Simulation summary

[HISS] ordered In₀.₈Ga₀.₂As₀.₈Sb₀.₂ in Cm, (010) slab, 4.3 Å thick layer: calculated band-gap energy = 2.2 eV
[HSE06] YRuO3 in Pnma, (001) surface, 10.2 Å film (remark: doubtful: a missing or small moment may come from starting with too little spin, or none): highest spin magnetic moment among all atomic sites = 0.716 Bohr magnetons
[HSE06] RbCuO₂ in Cmcm, (100) slab, 4.9 Å thick layer: IP = 4.2 eV
[HSE06] In3Al3P5Sb in Cm, neutral P vacancy (site 1 of 5), 36-atom cell: calculated gap between the highest occupied and lowest unoccupied levels = 0.000 eV
[HISS] Mg₃ScZr₂ in C2/m, Zr-site Ti (next to 3 Mg, 3 Sc and 6 Zr), 1 out of 12: near-Fermi-level density of states (DOS, window half-width ≈ 0.4 eV) = 0.705 states/eV per atom
[r2SCAN] cubic inverse perovskite Ca₃GeO, Ca-site Ta, 1 out of 24: M_tot per cell = 3.061 Bohr magnetons, highest spin magnetic moment among all atomic sites = 1.391 Bohr magnetons
[r2SCAN+SOC] Au₃Sb₂ in Pbam (remark: doubtful: it includes the strain energy of another functional's geometry): ΔEf = 0.0 eV atom⁻¹
[PBEsol] lithium metaniobate in Pm, Nb-site Hf, 1 out of 6 (remark: doubtful: the moment doesn't fit the electron count, so bands are partly filled on this k-mesh): calculated widest gap in the density of states around EF = 1.886 eV, calculated gap between the highest occupied and lowest unoccupied levels = 0.000 eV; vs lab value: undoped LiNbO3 (trigonal, R3c): band gap = 4.0 eV
[BEEF-vdW] PtNi3 in R-3m, (10-10) surface, 4.5 Å film (remark: doubtful: it includes the strain energy of another functional's geometry): surface energy = 1.9 J m⁻²
[HSE06] WAl₅ in P6₃22, W-site Hf, 1 out of 6: near-Fermi-level density of states (DOS, window half-width ≈ 0.4 eV) = 0.167 states/eV per atom
[PBEsol] PtAu₃ in P4/mmm, (110) slab, 8.1 Å thick layer: surface energy = 1.4 J m⁻²
[PBEsol] CdIn₂SnAs₄ in I4̄2m: bulk modulus K = 55 GPa
[HSE12s] YTi₂Rh₂ in I4/mmm: near-Fermi-level density of states (DOS, window half-width ≈ 0.4 eV) = 0.777 states/eV per atom
[r2SCAN+D3(BJ)] CoC₄N₂H₈O₄ in C2/m, freestanding sheet, 1L: cleavage energy = 0.5 J m⁻²
[HSE06] Ag2SiS3 in P21/c, Se substituting for S (site 3 of 3), 1 in 12: cell parameter a = 6.760 Å, b lattice parameter = 6.709 Å, unit cell dimension c = 13.54 Å, average distance from the dopant atom to the nearest neighboring atom = 2.242 Å, lattice volume change on a per-atom basis = 1.332 %
[BEEF-vdW] ScAlGe in P4/nmm, (100) slab, 11.6 Å thick layer: near-Fermi-level density of states (DOS, window half-width ≈ 0.2 eV) = 0.562 states/eV per atom
[LAK] Sr2SO5 in C2: directional harmonic mean hole mass ⟨1/mh*⟩⁻¹ = 1.714 mₑ
[TM] Cs2Al2P2S in C2/m: directional harmonic mean hole mass ⟨1/mh*⟩⁻¹ = 0.656 mₑ
[MACE-MPA-0 (machine-learned potential)] MgCdZnSe3 in Imm2, Al substituting for Zn, 1 in 5: substitution energy = 0.2 eV
[rVV10] Ca₂HgBr₆ in C2/m: calculated gap between the highest occupied and lowest unoccupied levels = 1.587 eV
[HISS] KTcO₃ in P2₁/m, (001) slab, 13.0 Å thick layer (remark: doubtful: it includes the strain energy of another functional's geometry): surface energy = 0.1 J m⁻²
[PBEsol] barium cuprate in P3₁21: near-Fermi-level density of states (DOS, window half-width ≈ 0.4 eV) = 0.593 states/eV per atom, Hill shear modulus = 30.08 GPa, Hill-averaged Young's modulus = 80.63 GPa, elastic stiffness constant C11 = 119.5 GPa, elastic stiffness constant C12 = 63.12 GPa, elastic stiffness constant C13 = 67.50 GPa
[vdW-DF-cx] FeCoNiAl in F4̄3m, Co-site Ir, 1 out of 8: near-Fermi-level density of states (DOS, window half-width ≈ 0.4 eV) = 0.967 states/eV per atom, spin polarisation near the Fermi level = -57.11 %, M_tot per cell = 33.38 Bohr magnetons, highest spin magnetic moment among all atomic sites = 2.759 Bohr magnetons
[r2SCAN] BaSc4Al5 in P4/mmm, Sn substituting for Al (site 3 of 3), 1 in 20: substitution energy = 0.1 eV
[MACE-MPA-0 (machine-learned potential)] CsCl-type iron monosilicide: bulk modulus K = 348 GPa; vs lab value: bulk modulus = 225 GPa (powder, experimental equation of state to 67 GPa)
[SG4] HfTiN in P3m1, neutral Ti self-interstitial, 27-atom supercell, elemental reference states (remark: doubtful: it includes the strain energy of another functional's geometry): E_form = 3.4 eV
[LDA] PdAuAg4 in C2/m, (010) surface, 6.1 Å film: calculated band-gap energy = 0.0 eV
[PBEsol] GaAl4As2Sb3 in I-4m2: shear sound speed (polycrystalline) = 2.730 km s⁻¹, ΘD (elastic) = 303.3 K
[r2SCAN] ordered K₀.₅Rb₁.₅CuAuCl₂Br₄ in P4̄m2 (remark: doubtful: the cell and its end members may not have kept one structure): formation energy referenced to the I4/mmm phases of Rb₂CuAuCl₂Br₄ and K₂CuAuCl₂Br₄ = 0.051 meV atom⁻¹
[HSE06] LaYNi₂Ge₄ in C2, Ge-site Sb (site 1 of 4), 1 out of 16: near-Fermi-level density of states (DOS, window half-width ≈ 0.4 eV) = 0.320 states/eV per atom
[r2SCAN+SOC] AgCu₈ in I4/mmm, Ag-site In, 1 out of 5: near-Fermi-level density of states (DOS, window half-width ≈ 0.4 eV) = 0.285 states/eV per atom
[TM] HfNbTi₂O₈ in Immm, neutral Hf-on-Ti antisite defect, 36-atom supercell: near-Fermi-level density of states (DOS, window half-width ≈ 0.4 eV) = 0.366 states/eV per atom, spin polarisation near the Fermi level = 44.63 %, M_tot per cell = 2.891 Bohr magnetons, highest spin magnetic moment among all atomic sites = 0.396 Bohr magnetons